DFT results

Compound  Symmetry  System  measured  Theory  Remark  Result
NiCu2Sn4  C2/m  uniaxial [001] strain of +2%  -  DFT-HSE06  -  calculated band gap 0.00 eV
BaBiO2I  I4mm  under +2.25% shear between [100] and [001]  -  DFT-r2SCAN  -  calculated minimum direct band gap 2.615 eV
FrScO2  I-42d  -  -  DFT-r2SCAN  -  Debye temperature Θ_D from the average sound velocity 194.7 K
YTiNi4Ga2  P-6m2  in the YScNi4Ga2 lattice  -  HISS+SOC  -  calculated band gap 0.00 eV
SrLa2S2H4  I4/mmm  -  -  PBEsol+D3(BJ)+SOC  -  elastic stiffness coefficient c13 41.47 GPa; elastic stiffness coefficient c33 89.71 GPa; elastic stiffness coefficient c44 46.29 GPa; Hill-averaged Poisson ratio 0.229; longitudinal sound velocity v_l (polycrystalline) 5.236 km s⁻¹; polycrystalline transverse sound velocity 3.105 km s⁻¹
Ir5Pt3  P4/mmm  -  -  DFT-r2SCAN  without LO-TO splitting  highest Γ-point phonon frequency 196 cm^-1
BNbO4  I41/amd  -  -  DFT-PBEsol  -  E_form -2.68 eV per atom
beta-GaSe  -  at a pressure of 0.5 GPa  -  r²SCAN+D3(BJ)  -  relative change in volume ΔV/V_0 -1.469 %
Y3MoO6  R-3  -  -  optB88-vdW  -  max. atomic spin moment m_s 0.000 μB
Mn2PtGe  P4/mmm  -  -  PBEsol+DMFT  -  highest long-lived on-site d-electron moment in the paramagnetic (PM) phase 3.472 μB; largest instantaneous d-shell moment m_inst 3.645 μB
LaAgSb  P-6m2  -  -  PET-MAD-S 1.6 (machine-learned potential)  -  cell volume per atom 27.2 Å³ per atom
MgS  C2/m  -  -  rVV10  -  highest Γ-point phonon frequency of the simulation cell 362.3 cm^-1
ZrAuInSn  Pmmm  -  -  DFT-r2SCAN  -  bulk resistivity at room temperature 24.7 micro-ohm cm
ε-Au3In  -  (001)-plane biaxial strain: +1.5%  unstrained Au3In (Pmmn): volume = 17.98 Å³/atom (diffraction)  DFT-PBEsol  -  cell volume per atom 18.1 Å³ per atom
ordered In0.6Ga0.4As  R3m  (0001)-plane biaxial strain: +3%  unstrained In0.6Ga0.4As (alloy, F-43m): highest zone-centre phonon = 255 cm⁻¹ (far-infrared reflectivity)  DFT-PBEsol  without LO-TO splitting  highest Γ-point phonon frequency 251 cm^-1
ordered Mg0.5Cd0.5S0.5Te0.5  P3m1  uniaxial [0001] strain of +0.5%  -  PET-OMat-S+D3(BJ) (machine-learned potential)  -  lowest zone-center optical phonon frequency (negative if imaginary) 33.89 cm^-1